[r²SCAN] tungsten phosphide (WP) (P6_3/mmc), starting prototype: NiAs: resistivity at 300 K = 20.1 μΩ cm [expt.: WP (orthorhombic MnP-type (B31), Pnma): resistivity = 40 μΩ cm (single crystal, 295 K, four-probe resistivity)]
[PBEsol] RhPd (P4/mmm), on the lattice of RhNi: resistivity at 300 K = 3.6 μΩ cm
[r²SCAN] BaLaZn2Ga2 (P-3m1): resistivity at 300 K = 48.4 μΩ cm
[r²SCAN] HfTaZrSi6 (P2): resistivity at 300 K = 14.8 μΩ cm
[r²SCAN] Hf4ZnSnN2 (P-6m2): resistivity at 300 K = 30.5 μΩ cm
[r²SCAN] ordered NiGe0.5Si0.5 (Pmc2_1): resistivity at 300 K = 10.3 μΩ cm
[r²SCAN] Cu2InSb2 (P-3m1): resistivity at 300 K = 15.3 μΩ cm
[r²SCAN] Hf2AlSi2 (Immm): resistivity at 300 K = 22.5 μΩ cm
[r²SCAN] fluorite-type PtGa2 (Fm-3m), +2% [001] uniaxial strain, lateral dimensions fixed: resistivity at 300 K = 11.4 μΩ cm [expt.: unstrained PtGa2 (Fm-3m): resistivity = 19.05 μΩ cm (single crystal, 293 K, four-probe)]
[PBEsol] AlB2-type scandium diboride: resistivity at 300 K = 7.6 μΩ cm [expt.: resistivity = 15 μΩ cm (295 K)]
[r²SCAN] Hf4PtZn (P4/mmm): resistivity at 300 K = 41.5 μΩ cm
[PBEsol] MgCoB (P4/nmm): resistivity at 300 K = 12.9 μΩ cm
[PBEsol] BaTi2N3 (Immm): resistivity at 300 K = 45.0 μΩ cm
[r²SCAN] AgCuAl2 (Pmm2), at the lattice parameters of AgCuZn2: resistivity at 300 K = 8.6 μΩ cm
[PBEsol] TaSn (P6/mmm): resistivity at 300 K = 37.0 μΩ cm
[PBEsol] PdPtGeSi (Pmc2_1), at the lattice parameters of CoPtGeSi: resistivity at 300 K = 14.2 μΩ cm